Calculations on Ga2Al2N3As [P3m1, No. 156] (at 5 GPa) with DFT (r2SCAN) yield a lattice constant a of 3.266 Å, a lattice constant c of 11.08 Å, a density of 5.036 g/cm³, a mean distance to the nearest neighbour of 1.977 Å, a shortest distance from Al to its first shell of neighbours of 1.893 Å and a longest distance from Al to its first shell of neighbours of 1.948 Å.
Calculations on Ti2ZnN [P63/mmc] with PET-MAD-S 1.6 (machine-learned potential) yield a volume of 13 Å³ per atom.
Calculations on Cu2HgGeTe2SSe [Cm, No. 8] with DFT (r2SCAN) yield a lowest optical phonon at the zone centre (negative if imaginary) of 25.10 cm⁻¹.
With PET-OMat-S (machine-learned potential), we obtain for TiV [P21/m, No. 11] a shear modulus (Hill average) of 26.02 GPa, a Young's modulus (Hill average) of 73.04 GPa, a Poisson's ratio (Hill average) of 0.403, a longitudinal speed of sound in a polycrystal of 5.475 km/s, a transverse speed of sound in a polycrystal of 2.203 km/s and an elastic Debye temperature of 299.2 K. When TiV (alloy, Im-3m) is measured, the Debye temperature is 262 K (calorimetric, low-temperature specific heat).